First-principles data

| Compound | Symmetry | Case | Theory | Result | lab value |
|---|---|---|---|---|---|
| ZnHg2Cs2GeTe6 | C2/c, #15 | temperature: 300 | Boltzmann equation in PET-MAD, on a structure that the potential relaxed and DFT didn't | fractional contribution of the wave-like channel to κph at T = 300 K from the BTE using a machine-learning potential (MLP) 35.00 %; relative weight of the four-phonon channel in the scattering of phonons that carry heat, from MLIP-based Boltzmann transport at 300 K 12.0 %; MLIP-BTE mean free path Λ50 at 50% thermal conductivity accumulation at 300 K 26.5 nm; phonon thermal conductivity along a at 300 K from the BTE with MLIP force constants 0.34 W/(m K); MLIP-based phonon thermal conductivity in the b direction at 300 K from Boltzmann transport theory 0.32 W/(m K); lattice thermal conductivity along [001] at 300 K obtained by solving the BTE with MLIP force constants 0.22 W/(m K) | - |
| Re4TlRb2CsSe10 | R3, #146 | temperature: 300 | Boltzmann equation in PET-MAD, on a structure that the potential relaxed and DFT didn't | fractional contribution of the wave-like channel to κph at T = 300 K from the BTE using a machine-learning potential (MLP) 67.00 %; relative weight of the four-phonon channel in the scattering of phonons that carry heat, from MLIP-based Boltzmann transport at 300 K 11.0 %; MLIP-BTE mean free path Λ50 at 50% thermal conductivity accumulation at 300 K 13.7 nm; phonon thermal conductivity along a at 300 K from the BTE with MLIP force constants 0.20 W/(m K); MLIP-based phonon thermal conductivity in the b direction at 300 K from Boltzmann transport theory 0.20 W/(m K); lattice thermal conductivity along [001] at 300 K obtained by solving the BTE with MLIP force constants 0.20 W/(m K) | - |
| CuAgO2 | I4_1/a, #88 | temperature: 300 | Boltzmann equation in PET-MAD, on a structure that the potential relaxed and DFT didn't | fractional contribution of the wave-like channel to κph at T = 300 K from the BTE using a machine-learning potential (MLP) 8.12 %; relative weight of the four-phonon channel in the scattering of phonons that carry heat, from MLIP-based Boltzmann transport at 300 K 10.2 %; MLIP-BTE mean free path Λ50 at 50% thermal conductivity accumulation at 300 K 6.8 nm | - |
| TiO2 | Pbca, #61 | temperature: 300 | Boltzmann equation in PET-MAD, on a structure that the potential relaxed and DFT didn't | fractional contribution of the wave-like channel to κph at T = 300 K from the BTE using a machine-learning potential (MLP) 18.59 %; relative weight of the four-phonon channel in the scattering of phonons that carry heat, from MLIP-based Boltzmann transport at 300 K 7.7 %; MLIP-BTE mean free path Λ50 at 50% thermal conductivity accumulation at 300 K 18.8 nm; phonon thermal conductivity along a at 300 K from the BTE with MLIP force constants 5.56 W/(m K); MLIP-based phonon thermal conductivity in the b direction at 300 K from Boltzmann transport theory 5.66 W/(m K); lattice thermal conductivity along [001] at 300 K obtained by solving the BTE with MLIP force constants 5.13 W/(m K) | TiO2 (phase not stated): thermal conductivity = 13 W/(m K) (along c, 273 K); TiO2 (tetragonal): thermal conductivity = 8.4 W/(m K) (single crystal, in the basal plane, 298 K) |
| SnAuLu | F-43m, #216 | temperature: 300 | Boltzmann equation in PET-MAD, on a structure that the potential relaxed and DFT didn't | fractional contribution of the wave-like channel to κph at T = 300 K from the BTE using a machine-learning potential (MLP) 0.90 %; relative weight of the four-phonon channel in the scattering of phonons that carry heat, from MLIP-based Boltzmann transport at 300 K 6.5 %; MLIP-BTE mean free path Λ50 at 50% thermal conductivity accumulation at 300 K 69.7 nm; phonon thermal conductivity along a at 300 K from the BTE with MLIP force constants 7.18 W/(m K); MLIP-based phonon thermal conductivity in the b direction at 300 K from Boltzmann transport theory 7.18 W/(m K); lattice thermal conductivity along [001] at 300 K obtained by solving the BTE with MLIP force constants 7.18 W/(m K) | thermal conductivity = 9 W/(m K) (polycrystal, 300 K, less the electrons' part, flash diffusivity with Dulong-Petit heat capacity) |
| KLaO2 | R-3m | temperature: 300 | Boltzmann equation in PET-MAD, on a structure that the potential relaxed and DFT didn't | fractional contribution of the wave-like channel to κph at T = 300 K from the BTE using a machine-learning potential (MLP) 3.50 %; relative weight of the four-phonon channel in the scattering of phonons that carry heat, from MLIP-based Boltzmann transport at 300 K 10.9 %; MLIP-BTE mean free path Λ50 at 50% thermal conductivity accumulation at 300 K 12.7 nm; phonon thermal conductivity along a at 300 K from the BTE with MLIP force constants 5.68 W/(m K); MLIP-based phonon thermal conductivity in the b direction at 300 K from Boltzmann transport theory 5.68 W/(m K); lattice thermal conductivity along [001] at 300 K obtained by solving the BTE with MLIP force constants 2.11 W/(m K) | - |
| LiVRuGe | F-43m | temperature: 300 | Boltzmann equation in PET-MAD, on a structure that the potential relaxed and DFT didn't | fractional contribution of the wave-like channel to κph at T = 300 K from the BTE using a machine-learning potential (MLP) 1.24 %; relative weight of the four-phonon channel in the scattering of phonons that carry heat, from MLIP-based Boltzmann transport at 300 K 7.9 %; MLIP-BTE mean free path Λ50 at 50% thermal conductivity accumulation at 300 K 41.3 nm; phonon thermal conductivity along a at 300 K from the BTE with MLIP force constants 18.55 W/(m K); MLIP-based phonon thermal conductivity in the b direction at 300 K from Boltzmann transport theory 18.55 W/(m K); lattice thermal conductivity along [001] at 300 K obtained by solving the BTE with MLIP force constants 18.55 W/(m K) | - |
| CuBSe2 | I-42d, #122 | temperature: 300 | Boltzmann equation in PET-MAD, on a structure that the potential relaxed and DFT didn't | fractional contribution of the wave-like channel to κph at T = 300 K from the BTE using a machine-learning potential (MLP) 2.99 %; relative weight of the four-phonon channel in the scattering of phonons that carry heat, from MLIP-based Boltzmann transport at 300 K 8.4 %; MLIP-BTE mean free path Λ50 at 50% thermal conductivity accumulation at 300 K 80.3 nm; phonon thermal conductivity along a at 300 K from the BTE with MLIP force constants 6.23 W/(m K); MLIP-based phonon thermal conductivity in the b direction at 300 K from Boltzmann transport theory 6.23 W/(m K); lattice thermal conductivity along [001] at 300 K obtained by solving the BTE with MLIP force constants 6.98 W/(m K) | - |
| Sc2Ba2GeS6 | P-1, #2 | temperature: 300 | Boltzmann equation in PET-MAD, on a structure that the potential relaxed and DFT didn't | fractional contribution of the wave-like channel to κph at T = 300 K from the BTE using a machine-learning potential (MLP) 31.62 %; relative weight of the four-phonon channel in the scattering of phonons that carry heat, from MLIP-based Boltzmann transport at 300 K 8.8 %; MLIP-BTE mean free path Λ50 at 50% thermal conductivity accumulation at 300 K 15.7 nm; phonon thermal conductivity along a at 300 K from the BTE with MLIP force constants 1.01 W/(m K); MLIP-based phonon thermal conductivity in the b direction at 300 K from Boltzmann transport theory 0.84 W/(m K); lattice thermal conductivity along [001] at 300 K obtained by solving the BTE with MLIP force constants 0.96 W/(m K) | - |
| LiK2AsO4 | Pbca, #61 | temperature: 300 | Boltzmann equation in PET-MAD, on a structure that the potential relaxed and DFT didn't | fractional contribution of the wave-like channel to κph at T = 300 K from the BTE using a machine-learning potential (MLP) 52.00 %; relative weight of the four-phonon channel in the scattering of phonons that carry heat, from MLIP-based Boltzmann transport at 300 K 14.0 %; MLIP-BTE mean free path Λ50 at 50% thermal conductivity accumulation at 300 K 5.4 nm; phonon thermal conductivity along a at 300 K from the BTE with MLIP force constants 0.97 W/(m K); MLIP-based phonon thermal conductivity in the b direction at 300 K from Boltzmann transport theory 0.62 W/(m K); lattice thermal conductivity along [001] at 300 K obtained by solving the BTE with MLIP force constants 0.74 W/(m K) | - |
| SrHfGeO5 | C2/c | temperature: 300 | Boltzmann equation in PET-MAD, on a structure that the potential relaxed and DFT didn't | fractional contribution of the wave-like channel to κph at T = 300 K from the BTE using a machine-learning potential (MLP) 14.81 %; relative weight of the four-phonon channel in the scattering of phonons that carry heat, from MLIP-based Boltzmann transport at 300 K 12.3 %; MLIP-BTE mean free path Λ50 at 50% thermal conductivity accumulation at 300 K 7.4 nm; phonon thermal conductivity along a at 300 K from the BTE with MLIP force constants 2.59 W/(m K); MLIP-based phonon thermal conductivity in the b direction at 300 K from Boltzmann transport theory 2.54 W/(m K); lattice thermal conductivity along [001] at 300 K obtained by solving the BTE with MLIP force constants 2.07 W/(m K) | - |
| Ga5KTe8 | P2, #3 | temperature: 300 | Boltzmann equation in PET-MAD, on a structure that the potential relaxed and DFT didn't | fractional contribution of the wave-like channel to κph at T = 300 K from the BTE using a machine-learning potential (MLP) 6.98 %; relative weight of the four-phonon channel in the scattering of phonons that carry heat, from MLIP-based Boltzmann transport at 300 K 9.0 %; MLIP-BTE mean free path Λ50 at 50% thermal conductivity accumulation at 300 K 19.7 nm; phonon thermal conductivity along a at 300 K from the BTE with MLIP force constants 1.87 W/(m K); MLIP-based phonon thermal conductivity in the b direction at 300 K from Boltzmann transport theory 1.90 W/(m K); lattice thermal conductivity along [001] at 300 K obtained by solving the BTE with MLIP force constants 0.41 W/(m K) | - |
| Pd3CuO4 | C2, #5 | temperature: 300 | Boltzmann equation in PET-OMat, on a structure that the potential relaxed and DFT didn't | fractional contribution of the wave-like channel to κph at T = 300 K from the BTE using a machine-learning potential (MLP) 1.31 %; relative weight of the four-phonon channel in the scattering of phonons that carry heat, from MLIP-based Boltzmann transport at 300 K 10.0 %; MLIP-BTE mean free path Λ50 at 50% thermal conductivity accumulation at 300 K 115.7 nm; phonon thermal conductivity along a at 300 K from the BTE with MLIP force constants 33.33 W/(m K); MLIP-based phonon thermal conductivity in the b direction at 300 K from Boltzmann transport theory 28.91 W/(m K); lattice thermal conductivity along [001] at 300 K obtained by solving the BTE with MLIP force constants 27.64 W/(m K) | - |
| Sc3Y2LaO9 | P6_3cm, #185 | temperature: 300 | Boltzmann equation in PET-MAD, on a structure that the potential relaxed and DFT didn't | fractional contribution of the wave-like channel to κph at T = 300 K from the BTE using a machine-learning potential (MLP) 8.12 %; relative weight of the four-phonon channel in the scattering of phonons that carry heat, from MLIP-based Boltzmann transport at 300 K 4.3 %; MLIP-BTE mean free path Λ50 at 50% thermal conductivity accumulation at 300 K 67.8 nm; phonon thermal conductivity along a at 300 K from the BTE with MLIP force constants 7.34 W/(m K); MLIP-based phonon thermal conductivity in the b direction at 300 K from Boltzmann transport theory 7.34 W/(m K); lattice thermal conductivity along [001] at 300 K obtained by solving the BTE with MLIP force constants 8.28 W/(m K) | - |
| Ru2Ba3O9 | R-3c, #167 | temperature: 300 | Boltzmann equation in PET-MAD, on a structure that the potential relaxed and DFT didn't | fractional contribution of the wave-like channel to κph at T = 300 K from the BTE using a machine-learning potential (MLP) 10.11 %; relative weight of the four-phonon channel in the scattering of phonons that carry heat, from MLIP-based Boltzmann transport at 300 K 9.7 %; MLIP-BTE mean free path Λ50 at 50% thermal conductivity accumulation at 300 K 20.6 nm; phonon thermal conductivity along a at 300 K from the BTE with MLIP force constants 2.41 W/(m K); MLIP-based phonon thermal conductivity in the b direction at 300 K from Boltzmann transport theory 2.41 W/(m K); lattice thermal conductivity along [001] at 300 K obtained by solving the BTE with MLIP force constants 2.00 W/(m K) | - |
| TlBaPO4 | Pnma | temperature: 300 | Boltzmann equation in PET-MAD, on a structure that the potential relaxed and DFT didn't | fractional contribution of the wave-like channel to κph at T = 300 K from the BTE using a machine-learning potential (MLP) 35.12 %; relative weight of the four-phonon channel in the scattering of phonons that carry heat, from MLIP-based Boltzmann transport at 300 K 13.4 %; MLIP-BTE mean free path Λ50 at 50% thermal conductivity accumulation at 300 K 2.8 nm; phonon thermal conductivity along a at 300 K from the BTE with MLIP force constants 0.75 W/(m K); MLIP-based phonon thermal conductivity in the b direction at 300 K from Boltzmann transport theory 0.92 W/(m K); lattice thermal conductivity along [001] at 300 K obtained by solving the BTE with MLIP force constants 0.57 W/(m K) | - |
| MoCrF6 | P312, #149 | temperature: 300 | Boltzmann equation in PET-OMat, on a structure that the potential relaxed and DFT didn't | fractional contribution of the wave-like channel to κph at T = 300 K from the BTE using a machine-learning potential (MLP) 1.88 %; relative weight of the four-phonon channel in the scattering of phonons that carry heat, from MLIP-based Boltzmann transport at 300 K 8.8 %; MLIP-BTE mean free path Λ50 at 50% thermal conductivity accumulation at 300 K 49.0 nm; phonon thermal conductivity along a at 300 K from the BTE with MLIP force constants 8.81 W/(m K); MLIP-based phonon thermal conductivity in the b direction at 300 K from Boltzmann transport theory 8.81 W/(m K); lattice thermal conductivity along [001] at 300 K obtained by solving the BTE with MLIP force constants 14.83 W/(m K) | - |
| NaCuO2 | Cmcm | temperature: 300 | Boltzmann equation in PET-MAD, on a structure that the potential relaxed and DFT didn't | fractional contribution of the wave-like channel to κph at T = 300 K from the BTE using a machine-learning potential (MLP) 4.42 %; relative weight of the four-phonon channel in the scattering of phonons that carry heat, from MLIP-based Boltzmann transport at 300 K 15.4 %; MLIP-BTE mean free path Λ50 at 50% thermal conductivity accumulation at 300 K 10.0 nm; phonon thermal conductivity along a at 300 K from the BTE with MLIP force constants 3.96 W/(m K); MLIP-based phonon thermal conductivity in the b direction at 300 K from Boltzmann transport theory 4.49 W/(m K); lattice thermal conductivity along [001] at 300 K obtained by solving the BTE with MLIP force constants 18.37 W/(m K) | - |
| IrTeSe | Pnma | temperature: 300 | Boltzmann equation in PET-MAD, on a structure that the potential relaxed and DFT didn't | fractional contribution of the wave-like channel to κph at T = 300 K from the BTE using a machine-learning potential (MLP) 0.77 %; relative weight of the four-phonon channel in the scattering of phonons that carry heat, from MLIP-based Boltzmann transport at 300 K 2.0 %; MLIP-BTE mean free path Λ50 at 50% thermal conductivity accumulation at 300 K 100.7 nm; phonon thermal conductivity along a at 300 K from the BTE with MLIP force constants 8.33 W/(m K); MLIP-based phonon thermal conductivity in the b direction at 300 K from Boltzmann transport theory 25.51 W/(m K); lattice thermal conductivity along [001] at 300 K obtained by solving the BTE with MLIP force constants 10.14 W/(m K) | - |
| KF | P6_3/mmc, #194 | temperature: 300 | Boltzmann equation in PET-MAD, on a structure that the potential relaxed and DFT didn't | fractional contribution of the wave-like channel to κph at T = 300 K from the BTE using a machine-learning potential (MLP) 3.73 %; relative weight of the four-phonon channel in the scattering of phonons that carry heat, from MLIP-based Boltzmann transport at 300 K 22.8 %; MLIP-BTE mean free path Λ50 at 50% thermal conductivity accumulation at 300 K 9.3 nm; phonon thermal conductivity along a at 300 K from the BTE with MLIP force constants 5.00 W/(m K); MLIP-based phonon thermal conductivity in the b direction at 300 K from Boltzmann transport theory 5.00 W/(m K); lattice thermal conductivity along [001] at 300 K obtained by solving the BTE with MLIP force constants 5.05 W/(m K) | KF (Fm-3m): thermal conductivity = 7.07 W/(m K) (polycrystal, 273 K, pressed compact) |
| AlGaRu | I4mm, #107 | temperature: 300 | Boltzmann equation in PET-MAD, on a structure that the potential relaxed and DFT didn't | fractional contribution of the wave-like channel to κph at T = 300 K from the BTE using a machine-learning potential (MLP) 0.64 %; relative weight of the four-phonon channel in the scattering of phonons that carry heat, from MLIP-based Boltzmann transport at 300 K 7.2 %; MLIP-BTE mean free path Λ50 at 50% thermal conductivity accumulation at 300 K 25.8 nm; phonon thermal conductivity along a at 300 K from the BTE with MLIP force constants 12.31 W/(m K); MLIP-based phonon thermal conductivity in the b direction at 300 K from Boltzmann transport theory 12.31 W/(m K); lattice thermal conductivity along [001] at 300 K obtained by solving the BTE with MLIP force constants 10.36 W/(m K) | - |
| NbMg2O2F3 | Pm, #6 | temperature: 300 | Boltzmann equation in PET-MAD, on a structure that the potential relaxed and DFT didn't | fractional contribution of the wave-like channel to κph at T = 300 K from the BTE using a machine-learning potential (MLP) 3.44 %; relative weight of the four-phonon channel in the scattering of phonons that carry heat, from MLIP-based Boltzmann transport at 300 K 5.5 %; MLIP-BTE mean free path Λ50 at 50% thermal conductivity accumulation at 300 K 22.4 nm; phonon thermal conductivity along a at 300 K from the BTE with MLIP force constants 7.32 W/(m K); MLIP-based phonon thermal conductivity in the b direction at 300 K from Boltzmann transport theory 19.50 W/(m K); lattice thermal conductivity along [001] at 300 K obtained by solving the BTE with MLIP force constants 3.80 W/(m K) | - |
| ZrGeO4 | I4_1/a, #88 | temperature: 300 | Boltzmann equation in PET-MAD, on a structure that the potential relaxed and DFT didn't | fractional contribution of the wave-like channel to κph at T = 300 K from the BTE using a machine-learning potential (MLP) 3.00 %; relative weight of the four-phonon channel in the scattering of phonons that carry heat, from MLIP-based Boltzmann transport at 300 K 2.0 %; MLIP-BTE mean free path Λ50 at 50% thermal conductivity accumulation at 300 K 30.0 nm; phonon thermal conductivity along a at 300 K from the BTE with MLIP force constants 14.97 W/(m K); MLIP-based phonon thermal conductivity in the b direction at 300 K from Boltzmann transport theory 14.97 W/(m K); lattice thermal conductivity along [001] at 300 K obtained by solving the BTE with MLIP force constants 8.71 W/(m K) | - |
| Ga2Tb4O9 | P2_1/c, #14 | temperature: 300 | Boltzmann equation in PET-OMat, on a structure that the potential relaxed and DFT didn't | fractional contribution of the wave-like channel to κph at T = 300 K from the BTE using a machine-learning potential (MLP) 34.00 %; MLIP-BTE mean free path Λ50 at 50% thermal conductivity accumulation at 300 K 16.6 nm; phonon thermal conductivity along a at 300 K from the BTE with MLIP force constants 1.57 W/(m K); MLIP-based phonon thermal conductivity in the b direction at 300 K from Boltzmann transport theory 1.35 W/(m K); lattice thermal conductivity along [001] at 300 K obtained by solving the BTE with MLIP force constants 1.51 W/(m K) | - |